{"formula": "GaInBN3", "sg": "P3m1", "xc": "GW (G0W0@PBEsol)", "calculated smallest direct gap [eV]": 1.598}
{"formula": "tin chloride SnCl2", "case": "two-dimensional (2D) nanosheet, keeping the PbCl2 lattice", "xc": "GGA-PBEsol", "valence band maximum below the vacuum level [eV]": 6.58}
{"formula": "PtSi", "sg": "P213", "xc": "GGA-PBEsol", "atomic volume [Å3/atom]": 14.7, "experiment": "PtSi (Pnma): volume 14.79 Å³/atom (diffraction)"}
{"formula": "hexagonal indium gallium aluminum oxide In2GaAlO6", "sg": "No. 187", "xc": "HSE06@PBE", "calculated smallest direct gap [eV]": 4.057}
{"formula": "tetragonal YSiGeNbO8", "sg": "No. 119", "xc": "LDA", "effective mass of electrons [m0]": 2.26}
{"formula": "monoclinic GeSi5N8", "sg": "No. 6", "case": "(010) biaxial strain, ε = -0.5%", "xc": "GGA-PBEsol", "distance from Si to its farthest first-shell neighbor [Å]": 1.755, "(010) out-of-plane strain [%]": 0.222}
{"formula": "CoPtNi2", "sg": "Cmmm", "xc": "PET-OMat-S (machine-learned potential)", "G_Hill [GPa]": 96.36, "E_Hill [GPa]": 248.9, "νH": 0.291, "polycrystalline P-wave velocity [km s⁻¹]": 5.096, "transverse sound velocity vt of the polycrystalline aggregate [km s⁻¹]": 2.764, "θD from elastic constants [K]": 398.6}
{"formula": "hexagonal AsF5", "sg": "No. 194", "xc": "r2SCAN+D3(BJ)", "remark": "doubtful", "atomic volume [Å3/atom]": 13.8, "experiment": "volume 15.42 Å³/atom (diffraction)"}